In experiments on TeO2 (P41212), the band gap is 3.58 eV (powder, 295 K, diffuse reflectance). HSE06 predicts that α-TeO2 (space group P41212) has a theoretical largest gap near E$_F$ of 4.145 eV and a theoretical occupied-unoccupied gap of 4.145 eV.

Measurements on LiIO3 (P63) find a band gap of 4.0 eV (298 K). B3LYP predicts that LiIO3 (space group P3) has a theoretical largest gap near E$_F$ of 5.587 eV and a theoretical occupied-unoccupied gap of 5.587 eV.

r2SCANh predicts that rhombohedral Au$_3$RbSi (space group #146) (remark: doubtful) has a theoretical largest gap near E$_F$ of 0.438 eV and a theoretical occupied-unoccupied gap of 0.438 eV.

r2SCAN gives a S-for-Br substitution (site 2 of 2) in rhombohedral Br$_6$K$_2$RbSb (space group #146) (on 1 of 18 sublattice sites) a theoretical largest gap near E$_F$ of 2.717 eV and a theoretical occupied-unoccupied gap of 0.482 eV.

In the lab, undoped BN (hexagonal, P63/mmc) shows a band gap of 6.4 eV (approximate). r2SCAN gives an In-for-B substitution in w-boron nitride (space group #186) (on 1 of 36 sublattice sites) a theoretical largest gap near E$_F$ of 5.563 eV and a theoretical occupied-unoccupied gap of 5.563 eV.

r2SCAN+D3(BJ) gives Cl substituting for Te (next to 1 As and 2 Sb) in SbAsTe3 (space group Pnma) (1 in 24) a theoretical largest gap near E$_F$ of 0.292 eV and a theoretical occupied-unoccupied gap of 0.000 eV.

PBEsol gives a Sc-for-Zr substitution in orthorhombic lead zirconate (space group #74) (on 1 of 6 sublattice sites) a theoretical largest gap near E$_F$ of 2.027 eV and a theoretical occupied-unoccupied gap of 0.000 eV.

HSE06 gives a neutral La vacancy in La3CrAlS7 (space group P63) (24-atom cell) a theoretical largest gap near E$_F$ of 1.829 eV, a theoretical occupied-unoccupied gap of 0.269 eV, a total magnetic moment per cell of 5 μB and a maximum site-projected spin moment of 3.025 μB.

LDA gives trigonal CdS$_2$Te$_2$Zn$_3$ (space group #156) a theoretical largest gap near E$_F$ of 0.274 eV and a theoretical occupied-unoccupied gap of 0.274 eV.

PBEsol predicts that neutral antisite Sb on the Sc sublattice (site 1 of 2) in a sheet of Bi$_2$Sb$_2$Sc$_2$Te$_9$ (simulation box of 30 atoms) has a theoretical largest gap near E$_F$ of 0.898 eV and a theoretical occupied-unoccupied gap of 0.898 eV.

r2SCAN+D3(BJ)-ATM predicts that orthorhombic lanthanum tantalate has a theoretical largest gap near E$_F$ of 3.868 eV and a theoretical occupied-unoccupied gap of 3.868 eV.

PBEsol predicts that rhombohedral Br$_6$CdRb$_4$ (space group #167) has a theoretical largest gap near E$_F$ of 3.254 eV and a theoretical occupied-unoccupied gap of 3.254 eV.

HSE06+D3(BJ) predicts that a Zn-for-Al substitution in monoclinic AlClS (space group #11) (on 1 of 8 sublattice sites) has a theoretical largest gap near E$_F$ of 3.801 eV, a theoretical occupied-unoccupied gap of 0.908 eV, a total magnetic moment per cell of 1 μB and a maximum site-projected spin moment of 0.451 μB.

Experiment gives undoped Ag2S4SiZn (monoclinic, Pc) a band gap of 3.28 eV (direct). DD-PBE0 predicts that a Hg-for-Zn substitution in wurtz-kesterite Ag$_2$S$_4$SiZn (on 1 of 4 sublattice sites) has a theoretical largest gap near E$_F$ of 2.745 eV and a theoretical occupied-unoccupied gap of 2.745 eV.

GW (G0W0@HSE06) gives a neutral missing Si atom (4-fold site) in orthorhombic C$_5$GeSi$_6$ (space group #21) (simulation box of 48 atoms) (remark: doubtful: the step to a band edge, which was taken from another method's bands, may not hold here) a theoretical largest gap near E$_F$ of 0.732 eV and a theoretical occupied-unoccupied gap of 0.732 eV.

r2SCAN gives a P-for-Te substitution in tetragonal AgAl$_2$CuTe$_4$ (space group #82) (on 1 of 16 sublattice sites) a theoretical largest gap near E$_F$ of 1.612 eV and a theoretical occupied-unoccupied gap of 0.000 eV.

DD-RSH-CAM gives elpasolite-type F$_6$FeK$_2$Li a theoretical largest gap near E$_F$ of 11.47 eV, a theoretical occupied-unoccupied gap of 11.47 eV and a maximum site-projected spin moment of 4.491 μB.

AM05 gives neutral antisite P on the As sublattice in monoclinic AsGaIn$_2$P$_2$ (space group #8) (simulation box of 36 atoms) a theoretical largest gap near E$_F$ of 0.549 eV and a theoretical occupied-unoccupied gap of 0.549 eV.

HSE06 gives a neutral P-on-Ga antisite (site 4 of 6) in InGa6P3As4 (space group R3m) (42-atom cell) (remark: doubtful) a theoretical largest gap near E$_F$ of 0.461 eV.

HSEsol predicts that a neutral missing Al atom (next to 4 As) in hexagonal Al$_3$As$_2$Sb (space group #186) (simulation box of 48 atoms) (remark: doubtful: the moment doesn't fit the electron count, so bands are partly filled on this k-mesh) has a theoretical largest gap near E$_F$ of 0.622 eV, a theoretical occupied-unoccupied gap of 0.000 eV, a total magnetic moment per cell of 2 μB and a maximum site-projected spin moment of 0.248 μB.

DD-r2SCANH gives a neutral missing Ge atom (5-fold site) in orthorhombic Ge$_3$N$_8$Zr$_3$ (space group #44) (simulation box of 28 atoms) a theoretical largest gap near E$_F$ of 2.192 eV and a theoretical occupied-unoccupied gap of 2.192 eV.

As measured, undoped ZnS (6H, P63mc) has a band gap of 3.84 eV. HSE06 predicts that Sb substituting for S (site 1 of 3) in 6H-ZnS (space group P63mc) (1 in 24) (remark: doubtful: the run may have ended in a false, metastable or unconverged electronic or spin state) has a theoretical largest gap near E$_F$ of 1.801 eV, a total magnetic moment per cell of 0.000 μB and a maximum site-projected spin moment of 0.000 μB.

HSEsol predicts that F substituting for O (next to 3 Na, 2 Ni and 1 Pb) in Na2NiPbO4 (space group P2/m) (6.25% F) has a theoretical largest gap near E$_F$ of 0.841 eV, a theoretical occupied-unoccupied gap of 0.355 eV, a total magnetic moment per cell of 9 μB and a maximum site-projected spin moment of 1.706 μB.

HSE06 gives a Li-for-Hg substitution in rhombohedral Cd$_2$HgTe$_4$Zn (space group #160) (on 1 of 4 sublattice sites) a theoretical largest gap near E$_F$ of 1.288 eV and a theoretical occupied-unoccupied gap of 0.000 eV.

Experiment gives undoped MgGeO3 (Pbca) an optical gap of 5.68 eV (polycrystal, 295 K, diffuse reflectance). HSE06 predicts that an Au-for-Mg substitution (site 1 of 2) in clinopyroxene magnesium metagermanate (space group #15) (on 1 of 8 sublattice sites) (remark: doubtful) has a theoretical largest gap near E$_F$ of 1.962 eV.

PBEsol predicts that Te substituting for I (site 1 of 2) in NaTl2BiI6 (space group R3) (1 in 18) has a theoretical largest gap near E$_F$ of 1.556 eV and a theoretical occupied-unoccupied gap of 0.172 eV.

rev-vdW-DF2 gives a Bi-for-Mg substitution in rocksaline MgMoN$_2$ (on 1 of 8 sublattice sites) a theoretical largest gap near E$_F$ of 0.635 eV and a theoretical occupied-unoccupied gap of 0.000 eV.

PBEsol gives a Ge-for-B substitution (site 2 of 4) in orthorhombic AsB$_3$P$_2$ (space group #25) (on 1 of 12 sublattice sites) a theoretical largest gap near E$_F$ of 0.673 eV and a theoretical occupied-unoccupied gap of 0.000 eV.

As measured, undoped In2Ge2O7 (C2/m) has a band gap of 4.43 eV. PBEsol predicts that a Cu-for-In substitution in thortveitite-type indium germanate (on 1 of 6 sublattice sites) (remark: doubtful) has a theoretical largest gap near E$_F$ of 0.960 eV.

HSE06 predicts that rhombohedral Al$_3$GaInSb$_5$ (space group #160) has a theoretical largest gap near E$_F$ of 0.842 eV and a theoretical occupied-unoccupied gap of 0.842 eV.

r2SCAN+rVV10 predicts that a neutral F interstitial in trigonal Cl$_6$IrMgRb (space group #149) (simulation box of 27 atoms) has a theoretical largest gap near E$_F$ of 2.254 eV and a theoretical occupied-unoccupied gap of 0.000 eV.

M06-2X predicts that cubic CdMg$_3$S$_4$ (space group #215) has a theoretical largest gap near E$_F$ of 5.952 eV and a theoretical occupied-unoccupied gap of 5.952 eV.